We ran PET-OMAD-S+D3(BJ) (machine-learned potential) on Hg₂MgTe₈Zn₅ (space group P3m1) (remark: without LO-TO splitting) and found that its highest optical phonon frequency at Γ is 293 cm-1.
When HfN₃TiW (space group I4mm) is calculated with SG4, the theoretical band gap E_g is 0.00 eV.
We ran HSE on Hf3TiS8 (space group R-3m) (remark: doubtful: it includes the strain energy of another functional's geometry) and found that its excess enthalpy over a mechanical mixture of Fd3̄m TiS₂ and Fd3̄m HfS₂ is 8.231 meV/atom.
We ran GGA-PBEsol on MoMn2Al (space group Fm-3m) (-1.5% biaxial strain in the (001) plane) and found that its electronic density of states near the Fermi level (within about 0.2 eV) is 0.798 states/eV per atom, its average v_F is 2.478 10⁵ m/s, its DOS spin polarization near E_F is -65.13 %, its maximum site-projected spin moment is 0.623 μ_B, its E_strained − E_unstrained is 7.016 meV/atom and its mean in-plane stress (negative in compression) is -6.028 GPa.
When In₄NP₂Sb (space group P3m1) is calculated with PET-MAD-S 1.6 (machine-learned potential), the lowest zone-center optical phonon frequency (negative if imaginary) is 31.14 cm-1.
When CrPbRu₂ (space group R3̄m) (in the unit cell of CrRu₂Sn) is calculated with HSE, the maximum site-projected spin moment is 2.951 μ_B.
When Hf₂Mg₂Zr (space group I4/mmm) is calculated with HSE, the electronic density of states near the Fermi level (within about 0.2 eV) is 0.625 states/eV per atom.
When AlGaN₂ (space group P4̄m2) (at 2.5 GPa) is calculated with r²SCAN, the theoretical band gap E_g is 3.33 eV.
In the lab, unstrained PtTe2 (P-3m1) shows a volume of 24.43 Å³/atom (diffraction). We ran r²SCAN+SOC on PtTe2 (space group P-3m1) (+1% uniaxial strain along [11-20]) and found that its cell volume per atom is 26.3 Å³ per atom.
When C₃NbTaTi (space group P4mm) is calculated with r²SCAN+rVV10, the cell volume per atom is 10.9 Å³ per atom.
We ran HSE on AuLaSnZn₂ (space group I4mm) and found that its cell volume per atom is 22.3 Å³ per atom.
We ran HSE on Au₂CaSi₂ (space group I4/mmm) and found that its lowest zone-center optical phonon frequency (negative if imaginary) is 46.48 cm-1.
When Ba2SrCaAu (space group P4/mmm) is calculated with GGA-PBEsol, the E_form is -0.29 eV/atom.
We ran HSE on Al₅AsGaP₅ (space group Cm) (ε_biax = -1% in the (001) plane) and found that its theoretical band gap E_g is 2.05 eV.
We ran GGA-PBEsol on RhRu (space group Pm3̄m) (in the unit cell of RhAl) and found that its electronic density of states near the Fermi level (within about 0.2 eV) is 2.055 states/eV per atom and its average v_F is 3.116 10⁵ m/s.
We ran GGA-PBEsol on Rh5Sn (space group R32) and found that its cell volume per atom is 14.4 Å³ per atom.